{"compound": "Ge2STe", "space_group": "Cm", "system": "+1.2% uniaxial strain along [100]", "method": "GGA-PBEsol", "strain energy per atom [meV/atom]": 0.420, "uniaxial tensile stress (negative in compression) [GPa]": 0.552}
{"compound": "CdCoF6Li", "space_group": "P-31c, no. 163", "system": "spins ferromagnetic", "method": "LDA+U", "max. atomic spin moment ms [μ_B]": 3.208}
{"compound": "β-Ge3N4", "system": "+1.2% uniaxial strain along [1-100]", "method": "HSE06@PBE", "calculated electronic band gap [eV]": 3.55}
{"compound": "Ruddlesden-Popper O4SnSr2", "space_group": "I4/mmm, no. 139", "method": "GGA-PBE", "min. optical phonon freq. at Γ (imag. as negative) [cm⁻¹]": 78.91}
{"compound": "FeCo6Pt7", "space_group": "P4/mmm", "system": "at 5 GPa", "method": "EAM (force field)", "atomic volume [Å³/atom]": 12.6}
{"compound": "LiPRu", "space_group": "P-62m, no. 189", "method": "GGA-PBEsol", "density [g/cm^3]": 6.225, "mean nearest-neighbour distance [Å]": 2.372, "a [Å]": 6.291, "average nearest-neighbor distance at the 11-coordinate Li site [Å]": 2.619}
{"compound": "GePtZr", "space_group": "F-43m, no. 216", "method": "GLLB-SC", "CBM effective mass [m_e]": 0.90}
{"compound": "GaSb", "method": "GGA-PBE", "B0 [GPa]": 46, "measured": "bulk modulus = 56.35 GPa (298 K, ultrasonic wave velocities)"}
{"compound": "Hf2NiCu", "space_group": "Amm2", "system": "-0.8% biaxial strain in the (010) plane", "method": "GGA-PBEsol", "remark": "doubtful", "average in-plane stress (tensile positive) [GPa]": -1.547}
{"compound": "Ga2Al3P5", "space_group": "R3m", "method": "BLYP", "CBM effective mass [m_e]": 0.15}
{"compound": "InS", "space_group": "Fm-3m, no. 225", "method": "GGA-PBE", "B0 [GPa]": 58}
{"compound": "As2Bi2S2Se3Te", "system": "two-dimensional crystal", "method": "GGA-PBE", "ionization potential (IP) [eV]": 5.45}
{"compound": "NiAs-type MoN", "system": "+2.4% uniaxial strain along [0001]", "method": "PET-MAD-S 1.6 (machine-learned potential)", "atomic volume [Å³/atom]": 10.1, "measured": "unstrained MoN (P63mc): volume = 10.01 Å³/atom (diffraction)"}
{"compound": "CrMgO4", "space_group": "Cmcm, no. 63", "system": "+2% uniaxial strain along [001]", "method": "GGA-PBEsol", "a [Å]": 5.450, "b-axis length [Å]": 8.310, "lattice parameter c [Å]": 6.488, "density [g/cm^3]": 3.171, "mean nearest-neighbour distance [Å]": 1.712, "shortest Mg–X distance (X in the first shell) [Å]": 2.061, "measured": "CrMgO4 (Cmcm): a = 5.497, b = 8.368, c = 6.147 Å (diffraction, on the paper's own axes)"}
{"compound": "CdMgO4Zn2", "space_group": "P3m1, no. 156", "method": "PBE+D4", "remark": "doubtful: it includes the strain energy of another functional's geometry", "ΔHf [eV/atom]": -1.64}
{"compound": "AlGaIn2N4", "space_group": "P3m1, no. 156", "method": "LDA", "CBM effective mass [m_e]": 0.10}